Computed values

Ac2Hf2O5S2 (space group I4/mmm)
functional: r²SCAN
formation enthalpy: -3.4 eV per atom

SnPbZn₁₂Nd₄Ge₄ (space group No. 25), (011) face
functional: r²SCAN
surface energy γ: 0.9 J m-2

scandium polonide (ScPo) (space group No. 225)
functional: r²SCAN
remark: the magnetic order is undecided
maximum on-site magnetic moment: 0.27 Bohr magnetons
magnetization: 0.00 T
magnitude of the spin polarisation P at the Fermi energy: 0.00 %
E(lowest non-FM order) − E(FM): -2 meV per magnetic atom

Be₄ZnTe₅ (space group No. 160), temperature: 300
functional: Boltzmann equation in PBEsol
average lattice thermal conductivity at 300 K from the Boltzmann transport equation (PBEsol): 22.95 W/(m·K)
smallest eigenvalue of κ_lat (PBEsol, phonon BTE, T = 300 K): 12.12 W/(m·K)
PBEsol-BTE phonon thermal conductivity anisotropy factor (maximum/minimum) at T = 300 K: 2.34
mean relative phonon linewidth at 300 K (BTE, PBEsol): 0.43 %
interband tunnelling share of κ_lat at 300 K (Boltzmann equation, PBEsol functional): 1.23 %

kyanite (Al₂SiO₅)
functional: PBE0
average volume per atom: 9 A^3/atom
observed: volume 9.19 Å³/atom (diffraction)

Fe₂KAs₂ (space group No. 139)
functional: r²SCAN
shear modulus G: 22.9 GPa
modulus of elasticity: 56.8 GPa

Mn₃GeO₈ (space group No. 65)
functional: HSE06
maximum on-site magnetic moment: 2.55 Bohr magnetons
magnetization: 0.00 T
E(lowest non-FM order) − E(FM): -22 meV per magnetic atom

Sc₂AsSe (space group No. 141), spin-orbit: if heavy
functional: phonons alone in r²SCAN, at 300 K
phonon-limited electrical resistivity at 300 K: 20.28 μΩ-cm
electron MFP at 300 K (r²SCAN, incl. SOC correction if any): 8.2 nm